Calculated properties

crystal	symmetry	case	functional	remark	result	observed
InSbSe3	R3m	sheet, 1 layer	HSE06@PBE	doubtful	CBM depth below vacuum 4.8 eV	-
spinel In₂ZnO₄	Fd3̄m, #227	-	DFT-LDA	doubtful: it includes the strain energy of another functional's geometry	ΔE_f -1.8 eV per atom	-
Hf₂SrBaO₆	P4/mmm, #123	-	DFT (PBEsol)	-	unit cell dimension a 5.858 Å; c lattice constant 4.140 Å; calculated density 7.923 g/cm^3; average nearest-neighbor distance 2.241 Å; average distance between Hf and its 6 nearest neighbours 2.071 Å	-
Ti₄HfN₅	I4/m, #87	v_Ti× defect, 30-site supercell, all Δμ = 0 relative to the elemental phases	DFT (PBE)	-	E_f 2.6 eV	-
MgCdZn2O4	P3m1	neutral O vacancy (next to 1 Mg and 3 Zn), 32-atom cell	DFT (PBEsol)	-	average outward movement of the atoms coordinating the defect site -0.076 Å; largest displacement of a host atom 0.098 Å	-
Cu2GeSe4	I-42m	(101) surface, 9.5 Å film	DFT (PBE)	-	work function 5.2 eV	-
Hg5STe4	R3m	Cl substituting for Te (site 3 of 4), 25% Cl	DFT (PBE)	-	electronic density of states near the Fermi level (within about 0.4 eV) 0.251 states/eV per atom	-
InN	-	-	r2SCAN meta-GGA	doubtful: so small a gap may close between the k-points	theoretical bandgap 0.0 eV	band gap = 0.7 eV (300 K, direct)
HfSnS₃(010) surface	Pnma, #62	d_slab = 5.5 Å	DFT (PBEsol)	-	E_surf 0.7 J/m²	-
KTiPBr	R3m	-	DFT (PBEsol)	-	theoretical bandgap 0.0 eV	-
AlInCdO₄	R3m, #160	v_In× defect, 28-site supercell, all Δμ = 0 relative to the elemental phases	DFT (PBE)	-	E_f 8.0 eV	-
β-PbLi(110) surface	-	d_slab = 12.4 Å	r²SCAN+D3(BJ)	-	theoretical bandgap 0.0 eV	-
Pd3P	Pnma	(010) surface, 11.1 Å film	SevenNet-0 (machine-learned potential)	-	E_surf 1.0 J/m²	-
PtTiSi	I4̄m2, #119	v_Pt× defect, 24-atom supercell, -0.8% in-plane biaxial strain, (001)-oriented in the ordered crystal's frame, pure-element reservoirs	DFT (PBE)	-	E_f 3.3 eV	-
alpha-quartz SiO₂(0001) surface	-	d_slab = 5.5 Å	DFT-LDA	-	CBM depth below vacuum 4.9 eV	SiO2 (amorphous): electron affinity = 0.9 eV (300 K, approximate)
SnO₂(100) surface	I4̄, #82	d_slab = 10.0 Å	DFT (PBE)	-	average nearest-neighbor distance 1.966 Å; slab thickness between the outermost nuclei 5.587 Å; shortest interatomic contact 1.935 Å	-
RuWSi	P31m, #157	v_Si× defect (9-fold site), 27-site supercell, all Δμ = 0 relative to the elemental phases	DFT (PBEsol)	-	E_f 3.2 eV	-
PtCs₂C₂	P3̄m1, #164	-	DFT (PBE)	-	theoretical bandgap 1.2 eV	-
HfTiSi2	Pmn21	(100) surface, 7.4 Å film	DFT (PBE)	-	electronic density of states near the Fermi level (within about 0.2 eV) 0.605 states/eV per atom	-
WMo3S8	Pmm2	neutral S interstitial, 24-atom cell, from the pure elements	PBE+D3(BJ)	-	E_f 2.8 eV	-
TiHfO₄(110) surface	C2/m, #12	d_slab = 10.9 Å	DFT (PBE)	-	CBM depth below vacuum 4.0 eV	-
Pt₃IrGe₂Si₂	Pm, #6	-	DFT (PBE)	-	ΔE_f -0.6 eV per atom	-
SnGe2Si3N8	C2	neutral Si vacancy (site 2 of 2), 28-atom cell	r²SCAN+D3(BJ)	-	total spin magnetic moment of the cell 4 μB; largest atomic spin magnetic moment 0.583 μB	-
MoWSb₂	P6̄m2, #187	-	PET-OMat-S (machine-learned potential)	-	ΔE_f 0.5 eV per atom	-
rock-salt SnSe	-	Ge_Sn defect, 1 in every 16 substituted	DFT (PBEsol)	-	unit cell dimension a 5.934 Å; average of the 6 shortest interatomic distances from the doping site 2.900 Å; relative change in mean atomic volume -0.651 %	-
B2 KCl(110) surface	Pm3̄m, #221	d_slab = 13.6 Å	HSE06@PBE	-	CBM depth below vacuum 1.1 eV	KCl (Fm-3m): electron affinity = 0.6 eV (published photoelectric threshold minus luminescence-excitation gap)
Mo₃WN₄	P6̄m2, #187	v_N× defect (next to 6 Mo), 32-atom simulation cell	DFT-LDA	-	electronic density of states near the Fermi level (within about 0.4 eV) 0.405 states/eV per atom	-
Sc₂YN₃(110) surface	I4/mmm, #139	d_slab = 9.3 Å	PET-OMAD-S (machine-learned potential)	-	E_surf 1.1 J/m²	-
Al6As2PSb3	Pmm2	-	PET-OMat-S (machine-learned potential)	-	G_H 33.16 GPa; Hill Young's modulus E_H 83.54 GPa; frequency of the highest optical mode at Γ in the computed cell 396.9 cm⁻¹; ΔE_mix vs. Pmm2 Al₂AsSb and Pmm2 Al₂PSb 0.998 meV atom⁻¹; ν (Hill average) 0.260; Vickers hardness (empirical model) 5.008 GPa	-
Zr2CoNi3Si4	C222	-	DFT (PBEsol)	-	electronic density of states near the Fermi level (within about 0.4 eV) 0.603 states/eV per atom; spin polarization around the Fermi energy 0.14 %; largest atomic spin magnetic moment 0.535 μB	-
L11 CuNi(101̄0) surface	-	d_slab = 4.3 Å	DFT (PBEsol)	-	average nearest-neighbor distance 2.367 Å; slab thickness between the outermost nuclei 3.349 Å; shortest interatomic contact 2.335 Å	-
ZnMg₂O₃	P2₁/m, #11	v_O× defect (next to 4 Mg and 2 Zn), 24-site supercell, all Δμ = 0 relative to the elemental phases	DFT (PBEsol)	-	E_f 5.6 eV	-